DFT results

* Cr3B2 (space group P4/mbm): GGA-PBE net spin moment 0.00 μB per atom
* AlHSe (space group Pbca): r2SCAN+rVV10 mass density 3.07 g/cm³, atomisation energy per atom 3.47 eV/atom
* Ga1 Zr1 (space group No. 141): GGA-PBE formation energy -0.64 eV/atom
* Bi1 Cl6 K2 Tl1 (space group No. 14): r2SCAN+rVV10 mass density 3.77 g/cm³, energy relative to competing phases 34 meV/atom, atomisation energy per atom 3.14 eV/atom
* germanium(II) sulfide (space group No. 160): r2SCAN+rVV10 volume per atom 20.6 Å3/atom [experiment: GeS (Pnma): volume = 20.48 Å³/atom (diffraction)]
* strontium digallide (space group No. 191): r²SCAN mass density 4.90 g/cm³, atomisation energy per atom 3.09 eV/atom, D(EF) 0.38 per eV per atom
* Lu2TeO6 (space group P21/c): r2SCAN+rVV10 volume per atom 13.1 Å3/atom
* Al1 K1 O6 Pt2 (space group No. 162): r2SCAN+rVV10 net spin moment 0.00 μB per atom
* Ir1 O4 Ta1 (space group No. 74): r²SCAN formation energy -2.03 eV/atom
* P4 Si1 Sr2 (space group No. 122): GGA-PBEsol mass density 3.35 g/cm³
* Cs2Ta2VO8 (space group P4bm): r2SCAN+U mass density 6.64 g/cm³, energy relative to competing phases 193 meV/atom
* Ho1 K3 O8 P2 (space group No. 11): r²SCAN formation energy -2.84 eV/atom
* BeB2O4 (space group I-42d): r²SCAN bulk modulus K 291 GPa
* Rh1 Sc1 Si1 (space group No. 189): r²SCAN net spin moment 0.00 μB per atom
* Ir2 Ni1 (space group No. 123): r²SCAN modulus of elasticity in shear 174 GPa, E 442 GPa
* Lu3InO6 (space group R3): r²SCAN formation energy -3.31 eV/atom
* As1 Ba1 Na1 (space group No. 194): r2SCAN+rVV10 mass density 4.38 g/cm³, energy relative to competing phases 50 meV/atom, atomisation energy per atom 3.17 eV/atom
* Cr2 O6 Ta1 (space group No. 4): r2SCAN+U+rVV10 formation energy -2.60 eV/atom
* Ag1 Au1 O2 Pb1 (space group No. 15): HSE calculated VBM–CBM gap 1.45 eV
* Cr1 K1 O4 P1 (space group No. 31): r²SCAN calculated VBM–CBM gap 1.66 eV
* Ca12 Ga4 Ni3 (space group No. 146): r²SCAN mass density 2.88 g/cm³, energy relative to competing phases 103 meV/atom, atomisation energy per atom 2.85 eV/atom
* B2 Ga2 Li2 O7 (space group No. 11): HSE volume per atom 12.1 Å3/atom
* nitrogen(III) oxide (space group No. 11): HSE calculated VBM–CBM gap 2.15 eV
* Bi1 F6 Rb3 (space group No. 148): r²SCAN volume per atom 23.7 Å3/atom
* F1 Fe1 H2 O2 (space group No. 5): BEEF-vdW net spin moment 0.00 μB per atom
* Eu3 Lu4 O9 (space group No. 12): r²SCAN mass density 9.45 g/cm³, energy relative to competing phases 49 meV/atom, atomisation energy per atom 6.59 eV/atom, D(EF) 0.20 per eV per atom
* Cs2 F6 Ni1 Pb1 (space group No. 225): r2SCAN+U mass density 5.97 g/cm³, energy relative to competing phases 1 meV/atom
* Bi2 Fe1 Mn1 O6 (space group No. 12): r2SCAN+U net spin moment 0.00 μB per atom
* Be1 Cr4 Ga1 Si2 (space group No. 140): r²SCAN mass density 5.69 g/cm³, atomisation energy per atom 3.81 eV/atom, D(EF) 0.351 per eV per atom
* Ge2SeS (space group P21/m): HSE calculated smallest valence-to-conduction band separation at the same k-point 1.62 eV [experiment: Ge2SeS (alloy, Pnma): smallest direct gap = 1.38 eV (polarised absorption and photoreflectance)]
* As3 Be4 K1 (space group No. 166), spin-unpolarized: r²SCAN bulk modulus K 60 GPa
* As1 Li1 Na2 (space group No. 216): r2SCAN+rVV10 mass density 2.78 g/cm³, energy relative to competing phases 59 meV/atom, atomisation energy per atom 2.32 eV/atom